{"compound": "rock-salt FLi", "system": "under an applied pressure of 5 GPa", "method": "rSCAN", "computed direct band gap [eV]": 11.24, "observed": "FLi (NaCl structure, Fm-3m) at ambient pressure: band gap 13.6 eV"}
{"compound": "trigonal Cd2SeTe", "space_group": "P3m1", "system": "+3% equibiaxial strain in (0001)", "method": "GW (G0W0@PBE)", "computed direct band gap [eV]": 0.855}
{"compound": "Cs2HfCl6", "space_group": "Fm-3m", "method": "HSE06@PBE", "computed direct band gap [eV]": 5.828, "observed": "optical gap 5.6 eV (powder, photoluminescence excitation maximum of the intrinsic 375 nm emission)"}
{"compound": "α-NaVO3", "space_group": "C2/c", "system": "+2% biaxial strain in the (001) plane", "method": "r²SCANh", "computed direct band gap [eV]": 4.416, "observed": "unstrained NaVO3 (C2/c): band gap 3.1 eV (powder, 295 K, diffuse reflectance)"}
{"compound": "rhombohedral O6SiSnZn2", "space_group": "R3", "system": "(0001) biaxial strain, ε_∥ = +2.4%, ε_⊥ = 0", "method": "GLLB-SC", "computed direct band gap [eV]": 4.128}
{"compound": "alpha-N4Si3", "system": "-3% equibiaxial strain in (0001)", "method": "PBE", "computed direct band gap [eV]": 5.211, "observed": "unstrained N4Si3 (P31c): optical gap 5.6 eV (powder, diffuse reflectance edge)"}
{"compound": "BrTl", "system": "sheet, biaxial in-plane strain ε = +3.2%", "method": "HSE06@PBE", "computed direct band gap [eV]": 3.953}
{"compound": "tetragonal CaO9Ta2Y2", "space_group": "I4/mmm", "system": "under an applied pressure of 4 GPa", "method": "vdW-DF-cx", "computed direct band gap [eV]": 2.252}
{"compound": "monoclinic GeO4Si", "space_group": "Cc", "system": "-1% equibiaxial strain in (100)", "method": "HSE06@PBE", "computed direct band gap [eV]": 6.674}
{"compound": "orthorhombic AsHgI2N", "space_group": "Amm2", "system": "under an applied pressure of 3 GPa", "method": "LDA", "computed direct band gap [eV]": 1.198}
{"compound": "monoclinic O5TaV", "space_group": "P21/m", "method": "HSE06", "computed direct band gap [eV]": 3.195}
{"compound": "rhombohedral Cd3Hg2Te7Zn2", "space_group": "R3m", "system": "+1.5% equibiaxial strain in (0001)", "method": "PW91", "computed direct band gap [eV]": 0.268}